Calculated properties

compound & space group & case & theory & average volume per atom [Å³ per atom] & measured \\
\hline
CeRu4Sb12 & Im-3 & - & DFT-PBEsol & 23 & - \\
Y$_{4}$Al$_{2}$O (yttrium aluminum oxide) & I4/mmm & - & r2SCAN+rVV10 & 24 & - \\
Co$_{5}$Li$_{6}$O$_{28}$P$_{8}$ & P$\bar{1}$ & - & r2SCAN+U & 11 & - \\
PSY$_{2}$ & R$\bar{3}$m & - & r2SCAN+rVV10 & 22 & - \\
Y$_{2}$MnAl$_{3}$ intermetallic & R$\bar{3}$m & - & DFT-r2SCAN & 20 & - \\
YRh2Ge2 & I4/mmm & - & DFT-r2SCAN & 17 & volume 17.18 Å³/atom (diffraction) \\
Ba$_{2}$Cu$_{2}$HfSe$_{5}$ (barium copper hafnium selenide) & C2/m & - & r2SCANh & 25 & - \\
GaAlSb$_{2}$ (gallium aluminum antimonide) & I$\bar{4}$2d & - & r2SCAN+rVV10 & 29 & - \\
Y$_{2}$WO$_{6}$ (yttrium tungsten oxide) & P2/c & - & DFT-r2SCAN & 12 & Y2WO6 (P212121): volume 13.01 Å³/atom (diffraction) \\
MgCdZn$_{2}$S$_{4}$ (magnesium cadmium zinc sulfide) & Pc & - & r2SCAN+rVV10 & 21 & - \\
YZnGa intermetallic & P6$_{3}$/mmc & - & DFT-r2SCAN & 20 & - \\
Mg$_{2}$Rh intermetallic & I4/mmm & - & DFT-r2SCAN & 17 & - \\
PtSe & R-3m & - & r2SCAN+rVV10 & 20 & - \\
Br$_{48}$Sb$_{15}$Tm & Cm & - & HSE06+D3 & 31 & - \\
Ag16PbMg7Ge8O32 & I-4 & - & DFT-r2SCAN & 14 & - \\
B$_{2}$O$_{9}$S$_{2}$ & C2 & - & r2SCAN+rVV10 & 10 & - \\
HIn$_{2}$Ir$_{2}$O$_{8}$ & P1 & - & DFT-r2SCAN & 11 & - \\
Nd$_{5}$NiS$_{4}$ (neodymium nickel sulfide) & C2/m & - & DFT-r2SCAN & 24 & - \\
As$_{7}$CoHg$_{8}$P$_{8}$ & P1 & - & DFT-r2SCAN & 24 & - \\
AgCu$_{2}$PS$_{4}$ & Pmn2$_{1}$ & - & DFT-HSE06 & 19 & - \\
K$_{3}$Se$_{5}$ (potassium selenide) & P1 & - & r2SCAN+rVV10 & 32 & - \\
Ti$_{2}$AlGe$_{3}$ (titanium aluminum germanide) & Amm2 & - & DFT-r2SCAN & 16 & - \\
Zn$_{2}$Mo$_{3}$O$_{8}$ (zinc molybdenum oxide) & P6$_{3}$mc & - & DFT-r2SCAN & 11 & volume 11.06 Å³/atom (293 K, diffraction) \\
LaMg$_{2}$Ag$_{4}$ intermetallic & I4/mmm & - & DFT-r2SCAN & 21 & - \\
Ti24Ga8C16O & P3m1 & no spin & DFT-r2SCAN & 12 & - \\
La$_{2}$MgO$_{2}$Se$_{2}$ & P$\bar{4}$m2 & - & DFT-r2SCAN & 22 & - \\
AgSb$_{2}$Te$_{4}$ & R$\bar{3}$m & - & r2SCAN+D4 & 30 & - \\
tetradymite (Bi14Te13S8) & R-3 & - & r2SCAN+D4 & 32 & - \\
Ni$_{6}$InSi (nickel indium silicide) & P4/mmm & - & DFT-r2SCAN & 12 & - \\
Ni$_{3}$SeTe & P2$_{1}$/m & - & r2SCAN+rVV10 & 16 & - \\
La$_{4}$IrO$_{7}$ (lanthanum iridium oxide) & C2/m & - & DFT-r2SCAN & 16 & - \\
Ra4SrZr5O15 & R-3m & - & DFT-r2SCAN & 15 & - \\